crystal & space group & system & experimental value & functional & remark & result \\
\hline
orthorhombic Pb₂Ti₂O₅S & No. 38 & - & - & GGA-PBE & doubtful & hole mass (harmonic mean over directions) 0.983 m_e \\
CoCu2Ti & P4mm & - & - & MACE-MPA-0 (machine-learned potential) & - & energy of formation -0.13 eV per atom \\
rhombohedral SnBiSbTe₄ & No. 160 & neutral missing antimony atom, periodic cell with 28 atoms & - & rev-vdW-DF2 & - & mean outward shift of the defect site's first shell of neighbours -0.012 Å; largest shift of a host atom 0.198 Å \\
hexagonal InGaS₂ & No. 186 & 2D sheet, 2L & - & SevenNet-0+D3(BJ) (machine-learned potential) & - & cleavage energy 0.29 J/m² \\
tetragonal Li₄NH (110) & No. 88 & film thickness 3.4 Å & - & r²SCAN & - & distance between the film's outermost nuclei 2.026 Å; shortest distance between two atoms 1.824 Å \\
Cs2ClI & R-3m & neutral Cs vacancy, 28-atom cell, from the pure elements & - & LDA & - & defect formation energy 4.63 eV \\
As₃Sb₃Se₄Te₅ & - & 2D sheet & - & LDA & doubtful & ionization potential 4.95 eV \\
orthorhombic Nb₂WMo₂ (010) & No. 42 & film thickness 9.1 Å & - & GGA-PBEsol & - & work function 4.22 eV \\
6H-ZnS & No. 186 & - & ZnS (phase not stated): formation enthalpy = -48.5 kcal/mol (298 K) & SevenNet-0 (machine-learned potential) & - & energy of formation -0.81 eV per atom \\
beta-ZrNCl & - & 2D sheet, 3L & bulk ZrNCl (R-3m): band gap = 3.0 eV & HSEsol & - & calculated band gap 2.77 eV \\
rhombohedral Ti₄CrFe₂Ni & No. 160 & - & - & GGA-PBE & - & lattice constant a 4.227 Å; lattice constant c 20.57 Å; density 6.479 g/cm³; mean distance to the nearest neighbour 2.543 Å; shortest distance between two atoms 2.498 Å \\
monoclinic WMo₂Ge₄Si₂ & No. 12 & - & - & SevenNet-l3i5 (machine-learned potential) & - & bulk modulus 188 GPa \\
monoclinic Mg₂Zn₃O₅ & No. 8 & - & - & PBE+D3(BJ) & doubtful: the cell isn't fully relaxed & volume 12.2 Å³ per atom \\
tetragonal CsHgF₃ & No. 123 & ε_biaxial = -1.2%, strain plane (001) & - & GGA-PBEsol & - & lattice constant a 4.524 Å; lattice constant c 4.621 Å \\
Sn₂PbGe₃Se₆ & - & 2D sheet & - & GGA-PBE & doubtful & ionization potential 5.13 eV \\
hexagonal SiSn (10-10) & No. 186 & 7.4 Å slab, dangling bonds saturated with H & - & GGA-PBE & - & electron affinity 3.63 eV \\
SrAuSi3 & I4mm & Pd substituting for Au, 1 in 5 & - & PET-MAD-S 1.6 (machine-learned potential) & - & substitution energy -0.90 eV \\
monoclinic Cd₃SSeTe & No. 8 & - & - & GGA-PBEsol & - & hole mass (harmonic mean over directions) 0.144 m_e; shear modulus (Hill average) 15.40 GPa; Young's modulus (Hill average) 41.96 GPa \\
TaSi3C2Ge2 & P3m1 & (11-20) surface, 5.1 Å film & - & GGA-PBEsol & - & work function 4.59 eV \\
WC-type TaC & P-6m2 & Ti substituting for Ta, 1 in 18 & - & LDA & - & lattice constant a 3.002 Å; lattice constant c 2.834 Å; mean distance from the doped site to its 6 nearest neighbours 2.239 Å; change in volume per atom -0.349 % \\
rhombohedral Cd₃Hg₂S₃Se₂ & No. 160 & neutral missing selenium atom (next to 4 Cd), periodic cell with 40 atoms & - & r²SCAN & - & mean outward shift of the defect site's first shell of neighbours -0.301 Å; largest shift of a host atom 0.755 Å \\
Ga4AlB3N4As4 & P3m1 & - & - & r2SCAN+rVV10 & - & density of states within about 0.4 eV of the Fermi level 0.052 states/eV per atom \\
rhombohedral Pb₂SSe (11-20) & No. 166 & film thickness 8.6 Å & - & HSE03 & - & electron affinity 3.34 eV \\
half-Heusler HfNiSi (110) & - & film thickness 8.1 Å & - & PW91 & - & electron affinity 3.48 eV \\
ZrMoS4 & Pmmn & - & - & PBE+D3(BJ) & - & density of states within about 0.4 eV of the Fermi level 0.564 states/eV per atom \\
monoclinic In₄TeSSe₂ & No. 8 & 2D sheet, 2L & - & PBE+D3(BJ) & doubtful & ionization potential 5.77 eV \\
rhombohedral Ti₂CN & No. 166 & substitutional oxygen impurity at the carbon site, on 1 of 7 sublattice sites & - & LDA & - & substitution energy -4.43 eV \\
trigonal V₂S₂SeTe & No. 156 & neutral missing vanadium atom (next to 6 S), 36-atom cell, μi = μi(pure element) & - & PBE+D3(BJ) & - & defect formation energy 4.67 eV \\
tetragonal CaMnSi & No. 129 & neutral missing manganese atom, periodic cell with 24 atoms & - & GGA-PBEsol & - & mean outward shift of the defect site's first shell of neighbours -0.387 Å; largest shift of a host atom 0.520 Å \\
rock-salt PbTe & Fm-3m & (110) surface, 9.2 Å film & - & PET-OMat-S (machine-learned potential) & - & surface energy 0.19 J/m² \\
monoclinic TlGa₃Ge₄Te₄ & No. 8 & - & - & PET-OMat-S+D3(BJ) (machine-learned potential) & - & lowest optical phonon at the zone centre (negative if imaginary) 29.31 cm⁻¹ \\
tetragonal SnSiO₄ (100) & No. 82 & film thickness 7.9 Å & - & GGA-PBE & - & calculated band gap 2.99 eV \\